Simulation summary

Task: estimate the PET-OMAD-S (machine-learned potential) result for ordered Sn0.75Si0.25O2 [C2/m].
Answer: volume 11.0 Å³/atom

Task: estimate the PBEsol result for Al3P2As [Imm2].
Answer: lowest optical phonon at the zone centre (negative if imaginary) 105.8 cm⁻¹, mean electronic relative permittivity 8.733 and long-wavelength refractive index (mean over directions) 2.955

Task: estimate the PBEsol result for CoRuTaTi [P4mm].
Answer: energy of formation -0.39 eV/atom

Task: estimate the PBEsol result for GaAlO3 [R32].
Answer: calculated band gap 3.69 eV
Experimentally, GaAlO3 (alloy, R-3c) has a band gap of 6.45 eV (film, XPS energy-loss onset).

Task: estimate the PBE+D3(BJ) result for orthorhombic ZnGeN2 [Pna21].
Answer: hole mass (harmonic mean over directions) 0.462 m_e

Task: estimate the HSE03 result for SnHfBaSrO6 [P4/mmm].
Answer: calculated band gap 3.15 eV

Q: What does r2SCAN give for GaIn2P3 [P3m1]?
A: The elastic Debye temperature is 338.9 K.

Q: What does SevenNet-l3i5 (machine-learned potential) give for Ba2InSbO6 [P4/mmm]?
A: The volume is 15.0 Å³/atom.

Q: What does WC give for SnGaAg2Cu4 [Amm2] (+2% biaxial strain in the (010) plane, other dimensions held)?
A: The density of states within about 0.2 eV of the Fermi level is 0.272 states/eV per atom.

Task: estimate the PBEsol result for GeSi2 [Imma] (at 3 GPa).
Answer: volume 20.2 Å³/atom

Task: estimate the PBE+D3(BJ) result for ReSnS3Se [P3m1].
Answer: volume 20.3 Å³/atom

Q: What does PBE give for a 2D slab of GeSe (+1.6% uniaxial strain in its plane, at right angles to a shortest lattice vector, other dimensions held)?
A: The energy relative to the unstrained cell is 1.550 meV/atom and the uniaxial stress, positive in tension is 0.515 N/m.

Task: estimate the PBEsol result for AlSc5N6 [R32].
Answer: mean electron mass 0.41 m_e

Task: estimate the PBE+D3(BJ) result for c-BP (-1.5% uniaxial strain along [111], other dimensions held).
Answer: energy relative to the unstrained cell 3.617 meV/atom and uniaxial stress, positive in tension -6.701 GPa

Task: estimate the LDA result for Y4PO4I [C2/m] (remark: doubtful: it includes the strain energy of another functional's geometry).
Answer: energy of formation -3.23 eV/atom

Q: What does PBE give for GaAl3P2As2 [Pm] (+2% biaxial strain in the (001) plane, other dimensions held)?
A: The energy relative to the unstrained cell is 9.309 meV/atom and the mean in-plane stress, positive in tension is 3.283 GPa.

Task: estimate the PBE result for K2TaBiS6 [P4/mmm].
Answer: density of states within about 0.2 eV of the Fermi level 0.508 states/eV per atom

Q: What does r²SCAN+rVV10 give for WNbS3Te [P3m1]?
A: The density of states within about 0.2 eV of the Fermi level is 0.467 states/eV per atom.

Task: estimate the PBE result for Pb2ZrHfO6 [Amm2] (remark: doubtful: it includes the strain energy of another functional's geometry).
Answer: energy of formation -2.50 eV/atom

Task: estimate the GLLB-SC result for TiSi3O8 [R3m] (at 1.5 GPa).
Answer: calculated band gap 6.78 eV

Q: What does PBE+D3(BJ) give for In4PAsSb2 [I-4]?
A: The energy of formation is -0.11 eV/atom.

Q: What does PBEsol give for Zr2BiLiSe6 [Pmm2] (at 1.5 GPa) (remark: doubtful)?
A: The mean electron mass is 0.43 m_e.

Task: estimate the GLLB-SC result for corundum-type In2S3 (+1.5% biaxial strain in the (11-20) plane).
Answer: calculated smallest direct gap 1.689 eV
In the lab, unstrained In2S3 (β, tetragonal, spinel type, I41/amd) shows a smallest direct gap of 2.03 eV.

Q: What does WC give for AlAg3O3 [R32]?
A: The energy of formation is -0.82 eV/atom.